Calculated properties

formula; symmetry; system; experiment; method; remark; result
Ge2As2Te5; P-3m1, no. 164; under uniaxial strain of +1.5% in the [11-20] direction; -; rev-vdW-DF2; -; mean transverse strain -0.477 %
C49-TiSi2; -; under uniaxial strain of -2% in the [010] direction; unstrained TiSi2 (Fddd): volume = 14.14 Å³/atom (diffraction); PET-OMat-S (machine-learned potential); -; volume 14.2 Å³/atom
Pb2SSe; R-3m, no. 166; +1% biaxial strain parallel to (0001); unstrained PbS0.5Se0.5 (alloy, Fm-3m): band gap = 0.33 eV (300 K); PW91; -; computed band gap 0.37 eV
SnZnTe2; -; sheet, +3% biaxial strain in its plane; -; DFT (PBE); without LO-TO splitting; highest zone-center phonon frequency 179 cm-1
Rh3La; R-3m, no. 166; under 12 GPa; Rh3La (R-3m) at ambient pressure: volume = 18.06 Å³/atom (diffraction); RPBE; -; volume 17.5 Å³/atom
AuGe2; Fm-3m, no. 225; -; -; DFT-LDA; -; volume 19.7 Å³/atom
Sb2S3; -; sheet; -; LAK; -; electron affinity 3.84 eV
Ti2ZrBa3O9; Amm2, no. 38; under uniaxial strain of -2% in the [100] direction; -; PET-MAD-S 1.6 (machine-learned potential); -; "energy relative to the unstrained cell 4.063 meV/atom; uniaxial stress, positive in tension -4.657 GPa"
AlGaAsSb; R3m, no. 160; -; -; DFT (PBEsol); doubtful; "shear modulus (Hill average) 30.71 GPa; Young's modulus (Hill average) 78.37 GPa; elastic constant C11 100.5 GPa; elastic constant C12 39.38 GPa; elastic constant C13 31.53 GPa; elastic constant C33 119.0 GPa"
CuRh; P-6m2, no. 187; -; -; PET-OMat-S (machine-learned potential); -; volume 13.2 Å³/atom
AlInP2; P3m1, no. 156; -; Al0.5In0.5P (alloy, F-43m): smallest direct gap = 2.69 eV (film, 5 K); GLLB-SC; -; computed band gap 2.42 eV
Ca2LaRuO6; R-3; on the lattice of Ba2LaRuO6; -; DFT (PBEsol); -; "shear modulus (Hill average) 48.94 GPa; Young's modulus (Hill average) 119.4 GPa; elastic constant C11 142.8 GPa; elastic constant C12 47.40 GPa; elastic constant C13 27.18 GPa; elastic constant C33 150.6 GPa"
Ag2Bi2S3Te3; Cm; -; -; DFT (PBE); -; density of states within about 0.2 eV of the Fermi level 0.269 states/eV per atom
AlNbO4; P-4m2; -; -; DFT (PBE); -; volume 10.1 Å³/atom
NaVO2; C2/m; -; -; DFT (PBEsol); -; volume 10.0 Å³/atom
ilmenite FeTiO3; -; -2.4% biaxial strain parallel to (0001); "unstrained FeTiO3 (R-3): a = 5.088, c = 14.082 Å (powder X-ray diffraction); unstrained FeTiO3 (ilmenite, R-3): density = 4.7 g/cm³"; DFT (PBE); -; "lattice constant a 4.962 Å; lattice constant c 14.43 Å; density 4.913 g/cm³; mean distance to the nearest neighbour 1.916 Å; shortest distance from O to its first shell of neighbours 1.885 Å; longest distance from O to its first shell of neighbours 2.140 Å"